FeVO4·H2O (P-1): theory against experiment

Density: experiment: 3.28 g/cm³ (schubnelite) | calculated: PBE 3.16 g/cm³; r2SCAN+U 3.28 g/cm³
Volume: experiment: 10.54 Å³/atom (diffraction) | calculated: PBE 11.02 Å³/atom; r2SCAN+U 10.62 Å³/atom